Calculated properties

1. CrNbO4 [Imm2]: SevenNet-0 (machine-learned potential) (remark: without LO-TO splitting) highest optical phonon frequency at Γ 862 1/cm
2. orthorhombic ordered Ta0.5Nb0.5Bi [Imm2]: GGA-PBE (remark: without LO-TO splitting) highest optical phonon frequency at Γ 197 1/cm
3. tetragonal AlCo2Nb [P4/mmm]: GGA-PBE (remark: without LO-TO splitting) highest optical phonon frequency at Γ 336 1/cm
4. cubic NiCoRuTa [F-43m]: PET-OMat-S (machine-learned potential) (remark: without LO-TO splitting) highest optical phonon frequency at Γ 180 1/cm
5. orthorhombic PbGe7 [Amm2]: r²SCAN (remark: without LO-TO splitting) highest optical phonon frequency at Γ 267 1/cm
6. cubic MoTi [Pm-3m], fixed WMo cell: GGA-PBEsol (remark: without LO-TO splitting) highest optical phonon frequency at Γ 244 1/cm
7. 4H-SiC, uniaxial strain ∥ [1-100]: +2.4%: MACE-MPA-0 (machine-learned potential) (remark: without LO-TO splitting) highest optical phonon frequency at Γ 871 1/cm; vs experimental value: unstrained SiC (3C (zinc blende), F-43m): highest zone-centre phonon = 797.5 cm⁻¹ (292 K, FTIR reflectance)
8. trigonal Al2Ga [P-3m1], (0001)-plane biaxial strain: +1.2%: GGA-PBEsol (remark: without LO-TO splitting) highest optical phonon frequency at Γ 282 1/cm
9. monoclinic ordered Mg2Cd0.5Hg0.5As2 [Pm]: GGA-PBEsol (remark: without LO-TO splitting) highest optical phonon frequency at Γ 275 1/cm
10. monoclinic AlCuSSe [Cc]: SevenNet-0 (machine-learned potential) (remark: without LO-TO splitting) highest optical phonon frequency at Γ 388 1/cm
11. Na2TaNbO6 [R3], +1.5% biaxial strain in the (0001) plane, other dimensions held: GGA-PBE (remark: without LO-TO splitting) highest optical phonon frequency at Γ 752 1/cm
12. rhombohedral Ca2O [R-3m], fixed Ca2N cell: vdW-DF-cx (remark: without LO-TO splitting) highest optical phonon frequency at Γ 246 1/cm